First-principles data

compound & symmetry & case & method & remark & result & measured \\
\hline
VNbO4 & Cmmm, no. 65 & -4.5% [100] uniaxial strain & DFT (PBEsol) & - & net magnetic moment μ 0.3 μ_B/atom & - \\
SbTaSe4 & Cmmm & - & DFT (PBE) & - & enthalpy of formation -0.3 eV/atom & - \\
Te3MoO12 & Im-3m & - & MACE-MPA-0 (machine-learned potential) & - & GH 97.31 GPa; Young's modulus E in the Hill approximation 242.1 GPa; Poisson's ratio (Voigt–Reuss–Hill average) 0.244; aggregate compressional wave velocity VP 7.589 km/s; polycrystalline transverse sound velocity 4.415 km/s; Debye temperature from elastic constants 605.9 K & - \\
Hf2SnSiO8 & I-4m2, no. 119 & (001) in-plane biaxial strain of +1.5% & DFT (PBE) & without LO-TO splitting & highest-frequency Γ mode without LO–TO splitting 903 cm⁻¹ & - \\
ZrSnSe4 & I-4, no. 82 & +4.5% (110) biaxial strain, out-of-plane dimension fixed & DFT (PBEsol) & - & calculated E_gap 0.8 eV & - \\
In2Ga3N5 & R3m, no. 160 & - & DFT (PBEsol) & without LO-TO splitting & highest-frequency Γ mode without LO–TO splitting 698 cm⁻¹ & - \\
Cd4CI4 & I4/mmm, no. 139 & - & WC & - & calculated E_gap 0.0 eV & - \\
CoAgCu & P3m1, no. 156 & (0001) in-plane biaxial strain of -1.5% & DFT (PBEsol) & - & net magnetic moment μ 0.0 μ_B/atom & - \\
antifluorite lithium telluride & - & - & PBE+D3(BJ) & - & CBM effective mass 0.35 m0 & - \\
BaSrZr2O6 & P4/mmm, no. 123 & (001) in-plane biaxial strain of +3.6% & PET-OMAD-S (machine-learned potential) & - & cell volume per atom 15 Å^3/atom & - \\
FePO4 & Cmcm & - & DFT (r2SCAN) & - & volumetric mass density 3.876 g/cm3; mean nearest-neighbour distance 1.596 Å; a-axis length 5.242 Å; unit-cell parameter b 7.805 Å; unit-cell parameter c 6.317 Å; minimum nearest-neighbour distance for Fe 1.910 Å & density 3.86 g/cm³ (ε, average of three determinations, metastable high-pressure phase, crystal structure), a = 5.231, b = 7.774, c = 6.333 Å (neutron powder diffraction, on the paper's own axes) \\
SiGe3C4 & P-43m & - & PBE0@PBE & - & calculated smallest direct gap 3.134 eV & - \\
AgBP2S6 & - & sheet, +0.75% biaxial strain in its plane & PBE0@PBE & - & electron affinity χ 3.8 eV & - \\
MgCd3Zn3Se7 & R3m, no. 160 & - & DFT (PBEsol) & - & CBM effective mass 0.08 m0 & - \\
alpha-diplatinum silicide & - & +1% (001) biaxial strain, out-of-plane dimension fixed & DFT (PBEsol) & without LO-TO splitting & highest-frequency Γ mode without LO–TO splitting 327 cm⁻¹ & - \\
KLaTi2O6 & Pmm2, no. 25 & - & DFT (PBE) & - & calculated smallest direct gap 2.447 eV & - \\